Computed values

[PBE] Cs6O2BrI in P4/mmm: electron band mass = 0.33 m_e
[optB88-vdW] ordered K₁.₅Na₀.₅SO₄ in P3̄m1, #164, (101̄0)-plane biaxial strain: +2.4%, cell clamped out of plane: strain energy E_s = 4.953 meV atom⁻¹, half-trace of the in-plane stress tensor (compression negative) = 2.124 GPa
[PBEsol] LaBiFe₂O₆ in R3, #146 (remark: doubtful): cell volume per atom = 11 Å3/atom
[rev-vdW-DF2] Sr₂N in R3̄m, #166: electronic density of states near the Fermi level (within about 0.2 eV) = 0.328 states/eV per atom, average Fermi velocity = 4.661 10⁵ m/s
[PBEsol] Cs-I: unit-cell edge length a = 6.006 Å, ρ = 2.037 g/cm³, average nearest-neighbour interatomic distance = 5.202 Å [observed: a = 6.045 Å (5 K, diffraction), density 1.93 g/cm³ (bcc, 293 K)]
[MACE-MPA-0 (machine-learned potential)] Sr3AlNbO7 in I4mm: G_VRH = 58.48 GPa, Hill Young's modulus E_H = 148.6 GPa, elastic stiffness c11 = 248.9 GPa, elastic stiffness c12 = 75.54 GPa, elastic stiffness c13 = 84.48 GPa, elastic stiffness c33 = 97.00 GPa
[SevenNet-l3i5 (machine-learned potential)] marcasite-type RuAs2 in Pnnm, -0.75% uniaxial strain along [010]: strain energy E_s = 0.484 meV atom⁻¹, uniaxial stress σ (positive in tension) = -1.164 GPa
[PBEsol] layered LiCoO₂ in R3̄m, #166, uniaxially strained by +4.5% along [0001]: unit-cell edge length a = 2.798 Å, unit-cell edge length c = 14.42 Å, ρ = 4.989 g/cm³, average nearest-neighbour interatomic distance = 1.965 Å, minimum distance from O to its nearest neighbors = 1.912 Å, d_max from O to its first coordination shell = 2.125 Å [observed: unstrained LiCoO2 (layered rhombohedral, R-3m): density 5.05 g/cm³; unstrained LiCoO2 (α-NaFeO2 type, R-3m): a = 2.819, c = 14.069 Å]
[SevenNet-l3i5+D3(BJ) (machine-learned potential)] ordered Mg₀.₅Zn₀.₅SnO₃ in Pmc2₁, #26: cell volume per atom = 11 Å3/atom
[PBE+D3(BJ)] BiVC₂ in P6₃mc, #186, under biaxial strain of +2.4% in the (0001) plane: unit-cell edge length a = 3.429 Å, unit-cell edge length c = 13.23 Å, ρ = 6.998 g/cm³, average nearest-neighbour interatomic distance = 2.029 Å, minimum distance from C to its nearest neighbors = 1.904 Å, d_max from C to its first coordination shell = 2.005 Å
[rSCAN] MgCd₂Se₃ in P6₃mc, #186 (remark: doubtful: it includes the strain energy of another functional's geometry): energy per atom referenced to the P3m1-ordered phase with 33% unlike pairs = 0.134 meV atom⁻¹
[rVV10] Ge₂C₃ in R3m, #160: calculated E_gap = 0.0 eV
[r2SCAN+rVV10] ordered PbS₀.₅Se₀.₅ in P4/nmm, #129: cell volume per atom = 28 Å3/atom
[CHGNet 0.3.0 (machine-learned potential)] ordered Hf₀.₅Ti₀.₅O₂ in P4/mmm, #123: cell volume per atom = 10 Å3/atom
[PBE] KSrCO₃F in P6̄m2, #187, under biaxial strain of +2% in the (112̄0) plane: static relative permittivity = 12
[TPSS] Cr₄ZnSiC₂ in P6̄m2, #187: electronic density of states near the Fermi level (within about 0.2 eV) = 0.660 states/eV per atom
[PBE+D3(BJ)] ordered Hg₀.₅Zn₀.₅S in P6₃mc, #186, [11̄00] axis strained by +2.25%, remaining dimensions unchanged: hole effective mass m_h* harmonically averaged over directions = 0.215 m_e, strain energy E_s = 3.046 meV atom⁻¹, uniaxial stress σ (positive in tension) = 1.914 GPa
[r2SCAN] PbBiSbTe₄ in I4̄m2, #119: E_f = -0.2 eV atom⁻¹
[PBE] In₃Ag₅O₄ in C2/m, #12: ρ = 6.430 g/cm³, average nearest-neighbour interatomic distance = 2.151 Å, unit-cell edge length a = 8.070 Å, cell length b = 6.360 Å, unit-cell edge length c = 9.628 Å, lattice parameter β (conventional cell) = 97.82 degrees
[PBE] InGa₄AlN₆ in Cm, #8: E_f = -0.5 eV atom⁻¹
[vdW-DF-C09] CdCl2-type CoCl2 in R-3m, +1.6% uniaxial strain along [11-20], other dimensions held: total magnetic moment per atom = 1.0 Bohr magnetons per atom
[LDA] WMo₂ in Fmmm, #69, uniaxially strained by -1% along [001]: electronic density of states near the Fermi level (within about 0.2 eV) = 0.548 states/eV per atom, average Fermi velocity = 7.780 10⁵ m/s
[HSE06@PBE] ZnHgSSe in R3m: calculated smallest valence-to-conduction band gap at the same k-point = 1.222 eV
[r2SCAN] In₂NAs in R3m, #160: electronic density of states near the Fermi level (within about 0.2 eV) = 0.109 states/eV per atom
[PBE] PtPdSi in F-43m: unit-cell edge length a = 5.732 Å, ρ = 11.63 g/cm³, average nearest-neighbour interatomic distance = 2.482 Å
[PW91] hexagonal ZnS, initial structure: wurtzite (remark: doubtful: it includes the strain energy of another functional's geometry): energy per atom referenced to form 1 in space group P63mc = 4.06 meV atom⁻¹
[CHGNet 0.3.0 (machine-learned potential)] Hf2TiNbO8 in Cm: lowest Γ-point phonon frequency excluding acoustic modes (imaginary reported as negative) = 19.25 cm^-1
[PBE] Ge₅As₃ in P4/mmm, #123, P4/mmm configuration, 42% heteroatomic pairs (remark: doubtful): electronic density of states near the Fermi level (within about 0.2 eV) = 0.537 states/eV per atom, energy relative to the ordered Pm3̄m structure = 32.22 meV atom⁻¹
[PET-OMat-S (machine-learned potential)] Mn₂CuZn in P4/mmm, #123 (remark: not the ground state): elastic stiffness c11 = 91.57 GPa, elastic stiffness c12 = 96.30 GPa, elastic stiffness c13 = 85.11 GPa, elastic stiffness c33 = 102.8 GPa, elastic stiffness c44 = 86.95 GPa
[PBE] Ru2PtNi in P4/mmm, on the lattice of Fe2PtNi: calculated E_gap = 0.0 eV
[vdW-DF2] hexagonal close-packed Lu, under 4 GPa (remark: doubtful): average Fermi velocity = 2.965 10⁵ m/s
[LDA] PtNi₇ in C2/m, #12: electronic density of states near the Fermi level (within about 0.2 eV) = 1.681 states/eV per atom, spin polarization P close to the Fermi level = -71.32 %, maximum site-projected spin moment = 0.673 μB